Within B3LYP, Ti3GeC2 (P63/mmc) (remark: without LO-TO splitting) is found to have a top optical phonon of 675 cm⁻¹. Experimentally, Ti3GeC2 (P63/mmc) has a highest zone-centre phonon of 664 cm⁻¹ (highest Raman-active mode, A1g, Raman spectroscopy).
Within optB88-vdW, monoclinic Ga2S3 (Cc) (remark: without LO-TO splitting) is found to have a top optical phonon of 378 cm⁻¹. In experiments on it, the highest zone-centre phonon is 411 cm⁻¹ (powder, infrared spectroscopy).
Within HSE06+D3, cubic NbC (remark: without LO-TO splitting) is found to have a top optical phonon of 580 cm⁻¹. Experimentally, it has a zone-centre TO phonon of 17 THz (zone-centre optical mode, TO and LO not distinguished).
chalcopyrite SnZnP2 (I-42d) was studied in r²SCAN+D3 (remark: without LO-TO splitting), where its top optical phonon equals 363 cm⁻¹.